Calculated properties

CsCl-type NH4Cl in P-43m / revPBE+D3 / polycrystalline shear modulus G: 16.1 GPa / isotropic Young's modulus: 40.2 GPa / isotropic Poisson ratio ν: 0.252 / elastic stiffness coefficient c11: 48.6 GPa / elastic stiffness coefficient c12: 16.2 GPa / elastic stiffness coefficient c13: 16.2 GPa
Ag2Nb(S2)(P2S6) in Pnma / HSEsol / calculated smallest direct band-gap energy Eg,dir: 2.62 eV
zircon-type ScPO4 / BEEF-vdW / formation energy per atom: -2.89 eV atom⁻¹
YVO4 in I41/amd, on the r2SCAN structure / HSE06 with spin-orbit coupling / calculated smallest direct band-gap energy Eg,dir: 4.49 eV; vs experimental value: optical gap 3.7 eV (powder, 295 K, inflection point of the photoluminescence excitation edge)
MgCu2-type ZrFe2 / revPBE / formation energy per atom: -0.29 eV atom⁻¹; vs experimental value: formation enthalpy -75 kJ/mol, or -0.259 eV per atom (give or take 0.021, at 298 K, from a review of thermodynamic studies)
PbTaSe2 in P-6m2 / BLYP / net spin moment: 0.00 μB per atom
KIn(TeO3)2 in Pnma, r2SCAN-optimized structure / LC-ωPBE / calculated smallest direct band-gap energy Eg,dir: 9.15 eV
ZrCl4 in P2/c / optB88-vdW / a: 6.309 Å / unit-cell parameter b: 7.367 Å / unit-cell edge length c: 6.231 Å / ∠(a, c): 109.07 °; vs experimental value: a = 6.361, b = 7.407, c = 6.256 Å (X-ray diffraction, on the paper's own axes)
witherite (BaCO3) in Pnma / PET-OMat (a learned potential that was trained on PBE), at its own relaxed structure and not DFT's / atomic volume: 16.0 Å³ per atom; vs experimental value: volume 15.19 Å³/atom (diffraction)
Pb2NbO2(SeO3)2Cl in P21 / AM05 / a: 8.808 Å / unit-cell parameter b: 5.439 Å / unit-cell edge length c: 10.842 Å / ∠(a, c): 112.73 °
CsInTe2 in C2/c / HSE06 / calculated electronic band gap: 2.25 eV; vs experimental value: CsInTe2 (I4/mcm): band gap 2.16 eV
TiAl3-type VPt3 / PBE0 / atomic volume: 14.9 Å³ per atom; vs experimental value: volume 14.58 Å³/atom (diffraction)
K2Sn2S5 in C2/c / PBEsol / atomic volume: 26.2 Å³ per atom
Bi2MoO6 in P21/c / B3LYP (remark: it relaxed far from the starting structure) / atomic volume: 16.3 Å³ per atom; vs experimental value: Bi2MoO6 (Pca21): volume 13.64 Å³/atom (diffraction)
zircon-type HoPO4 / r2SCAN0 (remark: the highest of several in any direction) / longitudinal-optical (LO) phonon frequency at the Brillouin zone center: 1233 cm⁻¹
rock-salt SrO in Fm-3m / RPBE / formation energy per atom: -2.54 eV atom⁻¹; vs experimental value: formation enthalpy -141.1 kcal/mol (298 K)